Y3Ni13B2 (P6/mmm) by GGA-PBEsol → calculated band gap E_g 0.00 eV
LiCr3O8 (Pnnm), under uniaxial strain of -1% in the [001] direction by r2SCAN meta-GGA (remark: not the ground state) → maximum distance from Cr to its first-shell neighbors 1.964 Å, mean transverse strain ε_trans 0.392 %
ScRuGe (P-62m), -1.2% biaxial strain in the (0001) plane by GGA-PBE → DOS near E_F (about ±0.2 eV) 0.340 states/eV per atom
Sc2Au2Sn (P4/mbm) by GGA-PBE → volumetric mass density 9.618 g/cm3, average nearest-neighbor distance 2.856 Å, cell parameter a 7.656 Å, unit cell dimension c 3.549 Å, mean distance between the gold site and the 9 closest atoms 2.896 Å
NiAgIn2 (P2/m) by GGA-PBEsol → formation energy from the elements -0.09 eV atom⁻¹
Hf8Al4CN3 (P-3m1), +4.5% biaxial strain parallel to (0001), zero out-of-plane strain by GGA-PBEsol → calculated band gap E_g 0.00 eV
RuCo2NiSi8 (P4/mmm), under 4 GPa pressure by LAK → atomic volume 13.2 Å³ per atom
InGaS2 (P-6m2) by PET-OMat-S+D3(BJ) (machine-learned potential) (remark: without LO-TO splitting) → ω_max(Γ) 330 cm⁻¹
Hf2WRuN4 (Pmmm) by GGA-PBE → atomic volume 10.9 Å³ per atom
MnS2 (Pnnm), +4.5% biaxial strain in the (001) plane, other dimensions held by GGA-PBE → highest spin magnetic moment among all atomic sites 1.713 μ_B, strain energy per atom 45.50 meV/atom, average in-plane stress (tensile positive) 9.516 GPa [experimental value: unstrained MnS2 (Pa-3): ordered moment = 5 μB (for Mn, 4.2 K)]
Hf2ZrNbO8 (Pmm2), -1.5% equibiaxial strain in (001) by GGA-PBE → cell parameter a 3.538 Å, lattice parameter b 3.538 Å, unit cell dimension c 10.48 Å, volumetric mass density 8.468 g/cm3, average nearest-neighbor distance 2.046 Å, smallest first-neighbour distance of niobium 2.027 Å
MnGa2SnO6 (P-6m2) by GGA-PBE → total magnetic moment per atom 0.39 μB per atom
TiVCo2 (Pmm2), -1.2% equibiaxial strain in (001) by GGA-PBE → atomic volume 12.3 Å³ per atom
KBiTi2O6 (I-42m) by GGA-PBE → formation energy from the elements -2.31 eV atom⁻¹
NaBiO2 (P2_1/m) by GGA-PBE → formation energy from the elements -1.23 eV atom⁻¹
TiSiC2 (P6_3mc) by GGA-PBE → CBM effective mass 0.72 m_e
InAl3P4 (Pm), under 0.5 GPa pressure by PET-MAD-S 1.6 (machine-learned potential) → atomic volume 21.6 Å³ per atom
Li2AgAl (Fm-3m) by DFT-LDA → DOS near E_F (about ±0.2 eV) 0.289 states/eV per atom, average Fermi velocity 10.65 10⁵ m/s, Hill shear modulus 25.60 GPa, aggregate Young's modulus Y (VRH) 66.66 GPa, elastic stiffness coefficient c11 63.95 GPa, elastic stiffness coefficient c12 52.14 GPa
NaLiVO2 (Cm), under uniaxial strain of +1.5% in the [010] direction by GGA-PBE → cell parameter a 5.162 Å, lattice parameter b 3.001 Å, unit cell dimension c 8.157 Å, volumetric mass density 2.966 g/cm3, average nearest-neighbor distance 2.076 Å, smallest first-neighbour distance of lithium 1.974 Å
BiVC2 (R3m) by PET-OMat-S+D3(BJ) (machine-learned potential) (remark: doubtful: the cell is unstable against strain in DFT) → elastic stiffness coefficient c44 38.97 GPa, ν_H 0.298
GST225 (R3m) by rev-vdW-DF2 → atomic volume 30.7 Å³ per atom
SnGeSi2O8 (Pm), -2.25% equibiaxial strain in (100) by r2SCAN meta-GGA → strain energy per atom 13.98 meV/atom, average in-plane stress (tensile positive) -10.53 GPa
PtNi2GeSi2 (Pmm2), under 4 GPa pressure by r²SCAN+SOC → DOS near E_F (about ±0.4 eV) 0.246 states/eV per atom
HfZrO4 (R-3m) by GGA-PBE → formation energy from the elements -3.37 eV atom⁻¹
In3Sn (I4/mmm) by PET-OMat-S (machine-learned potential) → lowest optical phonon frequency at Γ (imaginary shown as negative) 54.89 cm⁻¹
β-LiAl (Fd-3m), at 5 GPa by rSCAN → atomic volume 14.7 Å³ per atom
HfTi2WO8 (Imm2) by MACE-MPA-0 (machine-learned potential) → Hill shear modulus 78.17 GPa, aggregate Young's modulus Y (VRH) 205.6 GPa, ν_H 0.315, polycrystalline P-wave velocity 6.463 km s⁻¹, polycrystalline shear wave velocity 3.357 km s⁻¹, Debye temperature (elastic) 492.8 K
BiSb3SeTe5 (Cm) by MACE-MPA-0+D3(BJ) (machine-learned potential) → lowest optical phonon frequency at Γ (imaginary shown as negative) 26.90 cm⁻¹
BST 50/50 (P4/mmm), under 3 GPa pressure by PBEsol+U → calculated min. direct gap 2.232 eV [experimental value: BaSrTi2O6 (alloy, Pm-3m): smallest direct gap = 3.96 eV (film, optical transmittance)]
rhombohedral lanthanum aluminium oxide by PBE+D3(BJ) (remark: doubtful) → hole eff. mass (directional harmonic avg.) 1.654 m_e
TaGe (P63/mmc) by GGA-PBEsol → DOS near E_F (about ±0.2 eV) 0.808 states/eV per atom, average Fermi velocity 4.230 10⁵ m/s
Ta3Nb3AsP5 (Cm), -3.6% uniaxial strain along [001] by GGA-PBEsol → strain energy per atom 16.26 meV/atom, uniaxial stress (+ tensile, − compressive) -9.186 GPa